{"compound": "InAlBSb3", "space_group": "Cm, no. 8", "method": "PET-OMAD-S (machine-learned potential)", "bulk modulus [GPa]": 58}
{"compound": "ordered AgAl0.5Ga0.5S2", "space_group": "I-4, no. 82", "method": "r²SCAN", "ε(0)": 8.3}
{"compound": "Fr2KYCl6", "space_group": "Fm-3m", "method": "r²SCAN", "me* [m0]": 0.39}
{"compound": "SrPtAs", "space_group": "P63/mmc", "method": "PET-OMat-S (machine-learned potential)", "V/N [A^3/atom]": 24.2}
{"compound": "Ba2MgInZn2Ga4", "space_group": "C222, no. 21", "method": "WC", "E_f [eV atom⁻¹]": -0.40}
{"compound": "Li2RaSnSe4", "space_group": "I-42m, no. 121", "method": "r²SCAN", "ε(0)": 9.5}
{"compound": "Li2AgAuHfS4", "space_group": "I222, no. 23", "method": "r²SCAN", "directionally averaged hole effective mass (harmonic mean) [m0]": 0.791}
{"compound": "ordered Hg0.4Zn0.6S0.4Te0.6", "space_group": "R3m, no. 160", "method": "SG4", "remark": "doubtful: it includes the strain energy of another functional's geometry", "E_f [eV atom⁻¹]": -0.27}
{"compound": "HfTa2W3C6", "space_group": "P4mm, no. 99", "method": "PET-MAD-S 1.6 (machine-learned potential)", "V/N [A^3/atom]": 10.9}
{"compound": "MgCu2VTe4", "space_group": "I-42m, no. 121", "method": "PET-OMat-S (machine-learned potential)", "bulk modulus [GPa]": 47}
{"compound": "GaAlTe2Se", "space_group": "Cc, no. 9", "method": "r²SCANh+SOC", "V/N [A^3/atom]": 30.3}
{"compound": "C38-type manganese aluminum germanide", "observed": "band gap 0 eV (metallic, no gap)", "method": "HSE06", "theoretical energy band gap [eV]": 0.00}
{"compound": "Al3InAs4", "space_group": "P-43m", "system": "at 6 GPa", "method": "BLYP", "remark": "without LO-TO splitting", "highest phonon wavenumber at q = 0 (without LO–TO splitting) [cm⁻¹]": 373}
{"compound": "AgCu2SbTe4", "space_group": "I-42m", "system": "at 6 GPa", "method": "r²SCAN", "volume change [%]": -9.097}
{"compound": "RuPb2", "space_group": "I4/mcm", "method": "r²SCAN", "V/N [A^3/atom]": 21.8}
{"compound": "ordered Sn0.2Ge0.7Si0.1", "space_group": "Imm2, no. 44", "method": "optPBE-vdW", "theoretical energy band gap [eV]": 0.00}